Computed values

Crystal & Space group & System & Theory & Remark & Result & experiment \\
\hline
Ga₂In₂BAs₅ & R3m & -3% (0001) biaxial strain & GGA-PBEsol & - & mean density of states in a window of roughly ±0.2 eV centred on EF 0.066 states/eV per atom; total energy per atom referenced to zero strain 18.57 meV/atom; direction-averaged in-plane stress σip (positive for tension) -4.428 GPa & - \\
Ti3Cu4 & I4/mmm & - & PET-OMat-S (machine-learned potential) & - & E_form -0.13 eV per atom & formation enthalpy = -68 kJ/mol (calorimetry) \\
AlFe₂Ge & Pmmm & P4/mmm ordered phase, 33% dissimilar pairs & vdW-DF2 & doubtful: it includes the strain energy of another functional's geometry & energy measured from that of the P4/mmm ordering with an unlike-pair fraction of 67% 9.243 meV/atom & - \\
vacancy-ordered double perovskite Rb₂SeBr₆ & Fm3̄m & uniaxial strain ∥ [111]: +2.4% & SevenNet-l3i5 (machine-learned potential) & - & total energy per atom referenced to zero strain 0.797 meV/atom; applied uniaxial stress (σ > 0 for tension) 0.289 GPa & - \\
Nb3Zr3VBi2 & P-62m & - & PET-OMat-S (machine-learned potential) & without LO-TO splitting & highest-frequency Γ mode without LO–TO splitting 262 cm⁻¹ & - \\
Ba2NiO2F2 & I4/mmm & - & SevenNet-l3i5 (machine-learned potential) & - & bulk modulus 75 GPa & - \\
Be₄Cd₂Se₃Te₃ & P3m1 & +0.8% (0001) biaxial strain & HSE & - & strain perpendicular to the (0001) plane -0.398 % & - \\
La5Sc3Sb8 & R-3m & - & PET-OMAD-S+D3(BJ) (machine-learned potential) & - & modulus of rigidity (Hill average) 18.45 GPa; Young's modulus (Voigt–Reuss–Hill average) 50.09 GPa; stiffness matrix element C11 85.72 GPa; stiffness matrix element C12 36.69 GPa; stiffness matrix element C13 53.20 GPa; stiffness matrix element C33 69.02 GPa & - \\
RbIBr₆ & R3̄m & - & PET-MAD-S 1.6 (machine-learned potential) & - & modulus of rigidity (Hill average) 4.86 GPa; Young's modulus (Voigt–Reuss–Hill average) 12.60 GPa; stiffness matrix element C11 12.37 GPa; stiffness matrix element C12 5.93 GPa; stiffness matrix element C13 11.80 GPa; stiffness matrix element C33 24.99 GPa & - \\
SnAu₂Mn & Fm3̄m & - & MS2 & doubtful: it includes the strain energy of another functional's geometry & E_form -0.12 eV per atom & - \\
GeSi7 & R-3m & +2.4% biaxial strain in the (0001) plane & DFT-LDA & - & average volume per atom 22.4 Å3/atom & - \\
TiHfAsB & P6₃mc & at the lattice parameters of HfTiAsP & HSEsol & - & calculated E_gap 0.00 eV & - \\
Pt₂SrSiGe & I4mm & - & GGA-PBEsol & - & mean density of states in a window of roughly ±0.2 eV centred on EF 0.523 states/eV per atom & - \\
ZnTaNi2 & P4/mmm & - & HSEsol & doubtful & avg. Fermi velocity vF 5.381 10⁵ m/s & - \\
Pd₈PtLi₃ & R3̄m & - & r²SCAN & - & bulk modulus 118 GPa & - \\
In₂Mg₂S₃Te₂ & P3̄m1 & - & BEEF-vdW & - & E_form -0.83 eV per atom & - \\